Crystal	Space group	System	measured	Theory	Remark	Result
Ag2CuIn9	C2/m	-	-	PET-OMat-S (machine-learned potential)	doubtful: it relaxed to a cell whose proportions differ from the given one's by over 8%; without LO-TO splitting	maximum zone-center phonon frequency (no LO-TO splitting) 155 cm⁻¹
In4SnC2Te	P-6m2	-	-	PET-MAD-S 1.6 (machine-learned potential)	without LO-TO splitting	maximum zone-center phonon frequency (no LO-TO splitting) 334 cm⁻¹
K3Ag2AuAs2	P21/m	-	-	HSE	-	crystal density 4.957 g/cm^3; avg. NN distance r_NN 2.879 Å; a 7.787 Å; b-axis lattice constant 6.176 Å; lattice constant c 10.03 Å; ∠(a, c) of the conventional cell 109.2 degrees
Sb3Te4	P63/m	on the lattice of Sb3Se4	-	r²SCAN+SOC	-	calculated electronic band gap 0.00 eV
L12 AgCu3	Pm-3m	-	-	GGA-PBEsol	-	ΔH_f 0.07 eV per atom
MgCdZn2S4	R3m	+1.5% biaxial strain in the (0001) plane, other dimensions held	-	r²SCAN	-	calculated electronic band gap 2.11 eV
MgGaSbS	R3m	-	-	HSE	-	calculated minimum direct band gap 1.653 eV
Gd6As2P3Te	C2/m	-	-	r²SCAN	-	electronic density of states near the Fermi level (within about 0.4 eV) 0.208 states/eV per atom; spin polarization around the Fermi energy 15.00 %; Voigt–Reuss–Hill shear modulus 54.56 GPa; E_Hill 133.3 GPa; largest atomic spin magnetic moment 7.059 μ_B; polycrystalline Poisson's ratio ν (Hill average) 0.222
Ba2SrIn3Ge3H3	R3	-	-	HSE	-	volume per atom 23.3 Å^3/atom
Ni8Al	I4/mmm	-	-	PET-OMat-S (machine-learned potential)	-	Voigt–Reuss–Hill shear modulus 86.96 GPa; E_Hill 227.3 GPa; second-order elastic constant C11 341.9 GPa; second-order elastic constant C12 84.84 GPa; second-order elastic constant C13 162.4 GPa; second-order elastic constant C33 263.7 GPa
PbS2	I4/mcm	-	-	r²SCAN	-	ΔH_f -0.42 eV per atom
NbRuCoTi	F-43m	-	-	LAK	not the ground state	volume per atom 15.4 Å^3/atom
Ti3MoCo2Si3	Amm2	+2% equibiaxial strain in (001)	-	HSEsol+SOC	-	electronic density of states near the Fermi level (within about 0.2 eV) 0.389 states/eV per atom
VFe2Pt2	C2/m	uniaxial strain ε = -1% along [010]	-	GGA-PBEsol	doubtful	a 8.363 Å; b-axis lattice constant 3.691 Å; lattice constant c 5.954 Å; crystal density 14.00 g/cm^3; avg. NN distance r_NN 2.606 Å; smallest first-neighbour distance of iron 2.609 Å
CrTi3C2N2	P3m1	in the unit cell of CrMo3C2N2	-	WC	-	electronic density of states near the Fermi level (within about 0.2 eV) 0.461 states/eV per atom
chalcopyrite CuBSe2	I-42d	-1.5% equibiaxial strain in (001)	-	GGA-PBEsol	-	photon energy at which the absorption coefficient reaches 10 μm⁻¹ 2.437 eV; reflectivity at 589 nm 35.24 %; refractive index at 589 nm 3.921; extinction coefficient at 589 nm 0.059; refractive index at 193 nm 2.564; extinction coefficient at 193 nm 2.093
AuAlS2	R3m	-	-	DFT-LDA	-	extinction coefficient at 193 nm 2.295
VZrS2Se2	C2/m	-	-	rev-vdW-DF2	-	magnetic moment per atom 0.17 μB/atom
PtTa2Te6	P-1	-	-	r²SCAN+D3(BJ)	-	longest Te–X distance (X = first-shell neighbor) 2.874 Å
Li2ZnSiO4 (lithium zinc silicate)	C2/m	-	-	r²SCAN	-	mean distance d_avg of the 2 nearest atoms from the Li site 1.977 Å
CH2Br2	C2/c	-	-	DFT-LDA	doubtful	directionally averaged hole effective mass (harmonic mean) 3.298 mₑ
Ta2Ni2AlIn	P-4m2	-	-	r²SCAN	-	second-order elastic constant C33 301.7 GPa; second-order elastic constant C44 86.61 GPa; polycrystalline Poisson's ratio ν (Hill average) 0.264; polycrystalline longitudinal sound velocity 5.303 km/s; isotropic aggregate V_S 3.001 km/s; Debye temperature derived from elastic moduli 389.4 K
CdO (cadmium oxide)	Fm-3m	+1% equibiaxial strain in (110)	unstrained CdO (Fm-3m): volume 12.95 Å³/atom (diffraction)	GGA-PBEsol	-	volume per atom 13.2 Å^3/atom
rocksalt zinc telluride	-	-	-	DFT-LDA	doubtful	average Fermi velocity 7.091 10⁵ m/s
Cu2GeSe3 (copper germanium selenide)	Cmc21	-	Cu2GeSe3 (Imm2): band gap 0.78 eV (direct)	GGA-PBEsol	doubtful: the gap is so narrow that the bands may be crossed or inverted	calculated electronic band gap 0.04 eV
PbSiCl6	Fm-3m	-	-	PBEsol+D3	-	CBM effective mass 0.34 mₑ
Re2IrNi3Ga2	P-4m2	-	-	HSE	doubtful: it includes the strain energy of another functional's geometry	ΔH_f 0.05 eV per atom
PF3	Ama2	+0.75% biaxial strain in the (100) plane	-	PBEsol+D3	doubtful	directionally averaged hole effective mass (harmonic mean) 6.682 mₑ
ScZrP2	R-3m	uniaxial strain ∥ [0001]: +2.4%, transverse dimensions constant	-	optB88-vdW	-	calculated electronic band gap 0.00 eV
InSbSe2	C2/m	-	-	PET-MAD-S 1.6 (machine-learned potential)	-	Debye temperature derived from elastic moduli 154.0 K
C2H12Tl2N2	P21/c	-	-	PET-MAD-S 1.6+D3(BJ) (machine-learned potential)	-	volume per atom 11.1 Å^3/atom
VCo4Ga3	Cmmm	Cmmm-ordered, unlike-pair fraction 42%	-	GGA-PBEsol	-	magnetic moment per atom 0.28 μB/atom